Computed values

Pt4Sn5 in P63/mmc, hexagonal by r2SCAN+rVV10 -> average volume per atom 20.8 Å^3/atom
Na4BaBi2 in R-3m, rhombohedral by r2SCAN+rVV10 -> formation energy from the elements -0.69 eV atom⁻¹
Be2PN3 in Cmc21 by DD-RSH-CAM -> calculated VBM–CBM gap 7.32 eV
TeF4 in P212121, orthorhombic by r2SCAN+D4 -> average volume per atom 14.7 Å^3/atom [experiment: volume = 16.07 Å³/atom (diffraction)]
PbSnO2 in Pmmn, orthorhombic by HSE06 hybrid DFT -> calculated VBM–CBM gap 0.54 eV
Mg2Rh3P3 in Immm, orthorhombic by r2SCAN meta-GGA -> total magnetic moment per atom 0.00 μB per atom
CeMn4Al8 in I4/mmm, tetragonal by r2SCAN meta-GGA -> average volume per atom 15.8 Å^3/atom
K2HfF6 in C2/c, monoclinic by a fit to the RPA's screening (on r2SCAN's bands) -> inverse screening length 1.47 Å⁻¹
Mo2CoB2 in Immm, orthorhombic by r2SCAN meta-GGA -> bulk modulus B 327 GPa
La17TiSn6O36 in P1, triclinic by r2SCAN meta-GGA -> formation energy from the elements -3.10 eV atom⁻¹
Sr4(CN2)N2 in Pnma, orthorhombic by r2SCAN meta-GGA -> splitting between the lowest and next conduction bands at the conduction band minimum 0.47 eV, closest approach in energy of the top valence band to the next lower band around the VBM 0.00 eV, minimum eigenvalue of the hole effective-mass tensor 2.24 m_e, highest hole effective mass in any crystal direction 38.68 m_e, magnitude of the exchange splitting of the valence band edge 0.00 eV, energy separation to the next band at the valence band maximum 0.00 eV
CsPrSe2 in R-3m, start: r²SCAN by G0W0@r2SCAN (remark: 4f levels left out) -> G0W0-corrected r2SCAN minimum direct band gap 3.90 eV, G₀W₀/r²SCAN gap difference Eg(direct) − Eg(fundamental) 0.53 eV
Ag4Zn3Al2 in P-1, triclinic, sulfur at an interstitial site (S_i) by r2SCAN meta-GGA -> relaxation volume of one S interstitial 31.1 Å^3, change in the cell's net magnetic moment due to a single sulfur interstitial 0.00 Bohr magnetons
PTe16Se7O56 in Cm, monoclinic, (20-1) slab by r2SCAN+rVV10 -> specific surface energy 0.38 J/m²
Fe3Ni3P2 in C2, monoclinic by r2SCAN meta-GGA -> bulk modulus B 183 GPa
Li2ZrTeO6 in R3, rhombohedral by r2SCAN+rVV10 -> average volume per atom 10.6 Å^3/atom [experiment: volume = 10.70 Å³/atom (diffraction)]